Simulation summary

r2SCAN meta-GGA run on YRh2B2 (I4/mmm) finished: theoretical electronic band gap = 0.0 eV
DD-r²SCANH with spin-orbit coupling run on CaGeO2(OH)2 (Fdd2) finished: theoretical electronic band gap = 7.7 eV
HSE06 hybrid DFT run on BaCu2Se2 (Pnma) finished: theoretical electronic band gap = 1.7 eV [measured: band gap 1.63 eV (diffuse reflectance)]
r2SCAN meta-GGA run on Ca3Sc2Ti3O12 (Ia-3d) finished: theoretical electronic band gap = 4.6 eV